According to hybrid DFT (HSE06), Sn substituting for Lu in Lu2Si2O7 in C2/m (1 in 6) has a substitution energy E_sub of 7.38 eV.
At the PET-OMat-S (machine-learned potential) level, the (11-20) BaInGe surface in P3m1 (film 11.4 angstroms in thickness) shows a surface energy per unit area of 0.47 J/m^2.
At the hybrid DFT (HSE06) level, Zn_Si in SrAl3Si in I4mm (substitution level 1/5) shows a D(E) averaged from about 0.4 eV below to about 0.4 eV above EF of 0.273 states/eV per atom.
According to DFT (r2SCAN), Ag2ZnSiO4 in Pc has an a-axis length of 5.474 Å, a cell length b of 5.447 Å and a lattice constant c of 8.782 Å. As measured, Ag2ZnSiO4 (Pc) has a = 5.42 Å (powder X-ray diffraction, on the paper's own axes).
At the MEAM (force field) level, the (101) Ti2Ni surface in I4/mcm (film 13.2 angstroms in thickness) shows a surface energy per unit area of 2.67 J/m^2.
At the DFT (r2SCAN) level, La6ZnIn in I4/mmm shows a D(E) averaged from about 0.2 eV below to about 0.2 eV above EF of 1.211 states/eV per atom.
According to DFT (r2SCAN), the (100) surface of Mo2RhNi in I4/mmm (5.6 Å film) has a work function Φ of 4.39 eV.
At the vdW-DF-cx level, Co2AgCu in R3m (remark: doubtful: it includes the strain energy of another functional's geometry) shows an enthalpy of formation of 0.22 eV per atom.
At the mBEEF level, As_P (next to 1 B) in GaAlBP3 in P3m1 (substitution level 1/27) shows a calculated widest gap in the density of states around EF of 1.490 eV and a calculated occupied-unoccupied gap of 1.490 eV.
At the DFT (r2SCAN) level, Zr2TiGe2 in P4/mbm shows an a-axis length of 6.967 Å, a lattice constant c of 3.803 Å, a calculated density of 6.759 g/cc, an average nearest-neighbor distance of 2.672 Å and a shortest nearest-neighbor distance of 2.602 Å.
According to vdW-DF2, CsTiO6I in P312 has a calculated band-gap energy of 2.05 eV.
According to DFT-PBEsol, Cs3SbTe3 in R3m has a hole effective mass (harmonic mean over directions) of 1.131 m_e.
At the hybrid DFT (HSE06) level, neutral H_i in CdZn2O3 in Cc (calculated in a cell of 36 atoms) shows a calculated widest gap in the density of states around EF of 1.499 eV and a calculated occupied-unoccupied gap of 0.000 eV.
According to PET-OMat-S (machine-learned potential), Nb_Zr in HfZr2TiSi8 in Amm2 (substitution level 1/8) has a substitution energy E_sub of 0.73 eV.
According to r2SCAN+D3(BJ), TaPt3Se8 in P-3m1 has an a-axis length of 3.663 Å and a lattice constant c of 22.62 Å.
At the DFT (r2SCAN) level, Hf_Mn in MnGaGe in P4/nmm (substitution level 1/8) shows an a-axis length of 4.021 Å, a lattice constant c of 6.014 Å, an average of the 12 shortest interatomic distances from the doping site of 2.800 Å and a relative variation of the volume per atom of 1.658 %.
According to DFT-PBEsol, neutral V_C (site 2 of 3) in Ta5NbC6 in P-3m1 (calculated in a cell of 48 atoms) has a D(E) averaged from about 0.4 eV below to about 0.4 eV above EF of 0.329 states/eV per atom.
According to DFT (r2SCAN), Lu_Sc in Sc2HfIn in P4/mmm (substitution level 1/16) has a D(E) averaged from about 0.4 eV below to about 0.4 eV above EF of 0.914 states/eV per atom.
According to DFT (LDA), CaAs2 in Pnma (remark: doubtful: it includes the strain energy of another functional's geometry) has an enthalpy of formation of -0.78 eV per atom.
According to GW (G0W0 from r2SCAN), GaAl6P4As3 in Imm2 has a calculated widest gap in the density of states around EF of 1.840 eV and a calculated occupied-unoccupied gap of 1.840 eV.
According to evGW0@r2SCAN, Ga5Al2N7 in Imm2 has a calculated widest gap in the density of states around EF of 3.817 eV and a calculated occupied-unoccupied gap of 3.817 eV.
At the DFT (LDA) level, a neutral H vacancy (4-fold site) in ScCoH3 in Cmcm (40-atom cell) (remark: doubtful: the average over energy may be far from the value at the Fermi level itself, and can even change the other way) shows a D(E) averaged from about 0.4 eV below to about 0.4 eV above EF of 0.267 states/eV per atom.
At the MACE-MPA-0 (machine-learned potential) level, Au substituting for Zr in 1T-ZrTe2 in P-3m1 (1 in 9) (remark: doubtful: it includes the strain energy of another functional's geometry) shows a substitution energy E_sub of 3.40 eV.
At the PET-OMat-S (machine-learned potential) level, the (100) KCdAs surface in P4/nmm (film 6.8 angstroms in thickness) shows a surface energy per unit area of 0.35 J/m^2.
According to HISS, a (110) film of CdSiSb2 (about 9 Å thick (on the ordered crystal's own axes), with Bi for the outermost Sb) has a calculated band-gap energy of 0.75 eV.
According to hybrid DFT (HSE06), the (11-20) ZnHfN2 surface in R-3m (film 8.3 angstroms in thickness) has a calculated direct gap Eg,dir of 2.374 eV.
At the WC level, neutral V_Cu (next to 4 Cu, 1 Ni and 7 Pt) in Pt5NiCu6 in Immm (36 atoms per supercell, pure elements as reference) (remark: doubtful: it includes the strain energy of another functional's geometry) shows a formation enthalpy of 1.93 eV.
According to OFR2, the (101) V5Se4 surface in I4/m (film 12.3 angstroms in thickness) (remark: doubtful: the cells may differ in a second way, such as a distortion that only some of them made, so their differences needn't come from the stated change) has a D(E) averaged from about 0.2 eV below to about 0.2 eV above EF of 0.665 states/eV per atom.
According to PET-OMat-S (machine-learned potential), Cu3AgHf2P4 in Cm has a G_Hill of 51.25 GPa, a Young's modulus (Voigt–Reuss–Hill average) of 134.9 GPa, a Γ-point frequency of the computational cell's topmost phonon branch of 372.8 cm^-1, a mixing energy relative to Cu2HfP2 and Ag2HfP2 in the P-3m1 structure of 28.32 meV atom⁻¹, a Poisson's ratio (Voigt–Reuss–Hill average) of 0.317 and a speed of sound (longitudinal, polycrystalline) of 4.890 km s⁻¹.
According to DFT (r2SCAN), the (001) Ti3Rh2Pt2 surface in C2/m (film 18.8 angstroms in thickness) has a work function Φ of 4.41 eV.
At the DD-RSH-CAM level, In5As3S3 in Pm shows a calculated widest gap in the density of states around EF of 1.169 eV and a calculated occupied-unoccupied gap of 1.169 eV.
According to DFT (r2SCAN), a (010) slab of Mg2BN2Br (about 10 Å thick, with gallium in place of the outermost boron) has an ionization potential (IP) of 5.12 eV.